{"formula": "GaSb", "sg": "R-3m", "case": "+2% [0001] uniaxial strain, lateral dimensions fixed", "xc": "PET-MAD-S 1.6 (machine-learned potential)", "strain energy per atom [meV/atom]": 3.472, "uniaxial normal stress (compression negative) [GPa]": 1.890}
{"formula": "TiSiC2", "sg": "P-4m2", "xc": "PBEsol+DMFT", "maximum long-time d-shell magnetic moment in the paramagnetic phase [μB]": 0.025, "largest unscreened (instantaneous) d-shell local moment [μB]": 1.461}
{"formula": "Ta4Nb4MnFe", "sg": "Cmmm", "case": "+2.4% uniaxial strain along [010]", "xc": "HSE", "cell volume per atom [A^3/atom]": 17}
{"formula": "Au3Zn", "sg": "Pm-3m", "xc": "HSE", "lowest zone-center optical phonon frequency (negative if imaginary) [cm⁻¹]": 67.60}
{"formula": "ZnSr2Te2F2", "sg": "P-4m2", "case": "+3.6% (100) biaxial strain, out-of-plane dimension fixed", "xc": "r²SCAN+D3(BJ)", "mean clamped-ion dielectric constant": 5.124, "directionally averaged long-wavelength refractive index": 2.264}
{"formula": "Fe5Hf", "sg": "F-43m", "case": "pressurized to 5 GPa", "xc": "optB88-vdW", "magnetic moment [μB/atom]": 1.6}
{"formula": "W3TiTa2", "sg": "Cmmm", "xc": "r²SCAN+D3(BJ)-ATM", "cell volume per atom [A^3/atom]": 16}
{"formula": "Ruddlesden-Popper ZrBa2O4", "case": "(001)-plane biaxial strain: -3%", "xc": "rVV10", "cell volume per atom [A^3/atom]": 17, "expt.": "unstrained ZrBa2O4 (I4/mmm): volume = 17.16 Å³/atom (diffraction)"}